First-principles data

With HSE, we obtain for a neutral vacancy on the O sublattice (VO) (6-fold site) in tetragonal Na₆S₂O₉ in I4/mmm, #139 (calculated in a cell of 34 atoms) a calculated widest gap in the density of states around EF of 2.546 eV and a calculated E_LUMO − E_HOMO of 2.049 eV.
With r²SCAN, we obtain for Cl replacing O (ClO) (4-fold site) in triclinic Na₄MoN₂O₂ in P-1, #2 (1/8 substitution) (remark: doubtful) a calculated widest gap in the density of states around EF of 1.302 eV.
Calculations on Ni replacing Li (NiLi) (site 1 of 3) in monoclinic Li₅ReO₆ in C2/m, #12 (1/20 substitution) with HSE12s yield a calculated widest gap in the density of states around EF of 2.305 eV, a calculated E_LUMO − E_HOMO of 0.153 eV, a net spin magnetic moment per cell of 1 μB and a maximum atom-resolved spin moment of 1.769 μB.
With GW (G0W0 from r2SCAN), we obtain for Ba substituting for Ca in CaMgSc4O8 in R3m (1 in 4) a calculated widest gap in the density of states around EF of 5.771 eV and a calculated E_LUMO − E_HOMO of 5.771 eV.
With TM, we obtain for a neutral vacancy on the P sublattice (VP) in tetragonal Ga₄N₃P in I-42m, #121 (calculated in a cell of 32 atoms) a calculated widest gap in the density of states around EF of 1.174 eV and a calculated E_LUMO − E_HOMO of 0.000 eV.
Calculations on tetragonal ordered Mg₀.₅Hg₀.₅SiAs₂ in I-4, #82 with HSE yield a calculated widest gap in the density of states around EF of 1.489 eV and a calculated E_LUMO − E_HOMO of 1.489 eV.
With HSE, we obtain for a neutral Th interstitial in Rb2CaThSe4 in P2/m (32-atom cell) (remark: doubtful: the moment doesn't fit the electron count, so bands are partly filled on this k-mesh) a calculated widest gap in the density of states around EF of 2.225 eV, a calculated E_LUMO − E_HOMO of 0.000 eV, a net spin magnetic moment per cell of 1 μB and a maximum atom-resolved spin moment of 0.180 μB.
Calculations on Mg replacing Li (MgLi) in monoclinic LiNb₃O₈ (lithium triniobate) in Cm, #8 (1/4 substitution) with r2SCAN+rVV10 yield a calculated widest gap in the density of states around EF of 2.593 eV and a calculated E_LUMO − E_HOMO of 0.000 eV. Measurements on undoped LiNb3O8 (P21/c) find a band gap of 3.71 eV (powder, diffuse reflectance).
Calculations on tetragonal Sr₂Cu₂SSeF₂ in P4mm, #99 with HSE yield a calculated widest gap in the density of states around EF of 2.692 eV and a calculated E_LUMO − E_HOMO of 2.692 eV.
With GGA-PBEsol, we obtain for orthorhombic ordered CdSe₀.₅Te₀.₅ in Pmm2, #25 a calculated widest gap in the density of states around EF of 0.411 eV and a calculated E_LUMO − E_HOMO of 0.411 eV.
Calculations on Ru replacing Zn (RuZn) in ilmenite-type zinc metastannate (1/8 substitution) with HSE yield a calculated widest gap in the density of states around EF of 2.776 eV, a calculated E_LUMO − E_HOMO of 0.583 eV, a net spin magnetic moment per cell of 0.000 μB and a maximum atom-resolved spin moment of 0.000 μB. Experimentally, undoped ZnSnO3 (R-3) has a band gap of 3.7 eV (powder, optical absorption).
Calculations on Pb replacing Al (PbAl) (next to 2 As and 2 P) in monoclinic Ga₄Al₂P₃As₃ in Pm, #6 (1/4 substitution) with r2SCAN+rVV10 yield a calculated widest gap in the density of states around EF of 0.423 eV and a calculated E_LUMO − E_HOMO of 0.000 eV.
With HSE, we obtain for Te replacing S (TeS) (site 3 of 3) in orthorhombic AgCd₂GaS₄ in Pmn2₁, #31 (1/16 substitution) a calculated widest gap in the density of states around EF of 2.061 eV and a calculated E_LUMO − E_HOMO of 2.061 eV. In experiments on undoped AgCd2GaS4 (Pmn21), the band gap is 2.15 eV (300 K).
With r2SCAN+SOC, we obtain for Ga substituting for Zn (site 6 of 6) in ZnO in P3m1 (1 in 18) a calculated widest gap in the density of states around EF of 0.785 eV and a calculated E_LUMO − E_HOMO of 0.000 eV. In experiments on undoped ZnO (phase not stated), the band gap is 3.2 eV (probably optical gap).
Calculations on monoclinic Al₂O₃ (aluminum oxide) in P2₁/c, #14 with evGW0@r2SCAN yield a calculated widest gap in the density of states around EF of 7.344 eV and a calculated E_LUMO − E_HOMO of 7.344 eV. Experiment gives Al2O3 (R-3c) a band gap of 8.8 eV.
Calculations on alpha-BiSeO₃Cl with HSE yield a calculated widest gap in the density of states around EF of 4.872 eV and a calculated E_LUMO − E_HOMO of 4.872 eV.
With r2SCAN+rVV10, we obtain for Y replacing Sc (YSc) in tetragonal RbScO₂ in I-42d, #122 (1/8 substitution) a calculated widest gap in the density of states around EF of 4.090 eV and a calculated E_LUMO − E_HOMO of 4.090 eV.
With AM05, we obtain for triclinic Ag₄In₂B₂PSe₇ in P1, #1 (far configuration) a calculated widest gap in the density of states around EF of 0.502 eV and a calculated E_LUMO − E_HOMO of 0.000 eV.
With LDA, we obtain for a neutral O interstitial in Ga2Al5As7 in Imm2 (28-atom cell) a calculated widest gap in the density of states around EF of 1.246 eV and a calculated E_LUMO − E_HOMO of 1.246 eV.
Calculations on Mn replacing Rh (MnRh) in monoclinic RhTaO₄ in P2/c, #13 (1/4 substitution) with DSH yield a calculated widest gap in the density of states around EF of 2.661 eV, a calculated E_LUMO − E_HOMO of 2.661 eV, a net spin magnetic moment per cell of 4 μB and a maximum atom-resolved spin moment of 3.668 μB.
Calculations on Sr3TiO5 in I4/mcm with HSE yield a calculated widest gap in the density of states around EF of 4.579 eV and a calculated E_LUMO − E_HOMO of 4.579 eV.
Calculations on orthorhombic Hf₂TiN₂O₃ in Amm2, #38 with HISS yield a calculated widest gap in the density of states around EF of 3.879 eV and a calculated E_LUMO − E_HOMO of 3.879 eV.
With N12-SX, we obtain for a neutral vacancy on the Zn sublattice (VZn) (site 2 of 3) in triclinic Mg₂CdZn₃Te₆ in P1, #1 (calculated in a cell of 24 atoms) a calculated widest gap in the density of states around EF of 1.624 eV, a calculated E_LUMO − E_HOMO of 0.000 eV, a net spin magnetic moment per cell of 1.988 μB and a maximum atom-resolved spin moment of 0.432 μB.
Calculations on rhombohedral ordered Cd₀.₅Hg₀.₅S₀.₅Te₀.₅ in R3m, #160 with r2SCAN0 yield a calculated widest gap in the density of states around EF of 0.640 eV and a calculated E_LUMO − E_HOMO of 0.640 eV.